formula	space group	system	measured	theory	remark	calculated E_gap [eV]
Ga1 O4 P1	I-4, No. 82	+2.4% uniaxial strain along [110]	unstrained Ga1 O4 P1 (P3121): band gap 7.1 eV	r²SCAN	-	5.51
TiVC2	Imma	-	-	r²SCAN	-	0.00
Rh1 Ru5	C2/m, No. 12	+1.6% biaxial strain in the (001) plane	-	r²SCAN	-	0.00
ordered GaSb0.5As0.5	P-4m2, No. 115	-1.5% biaxial strain in the (100) plane	unstrained GaSb0.5As0.5 (alloy, F-43m): band gap 0.81 eV	HSE06@PBE	doubtful: the step to a band edge, which was taken from another method's bands, may not hold here	0.74
N8 Si3 Zr3	R3, No. 146	+0.8% uniaxial strain along [0001]	-	HSE06@PBE	-	3.79
C5 Si1 Sn6	Cm, No. 8	-	-	optB86b-vdW	-	0.00
3C-SiC	-	-	band gap 2.2 eV (β (cubic, diamond-type))	HSE06	-	2.25
ordered GaP0.25As0.75	Amm2, No. 38	-	GaP0.25As0.75 (alloy, F-43m): band gap 1.72 eV (film, photoluminescence)	GW (G0W0@PBEsol)	-	1.15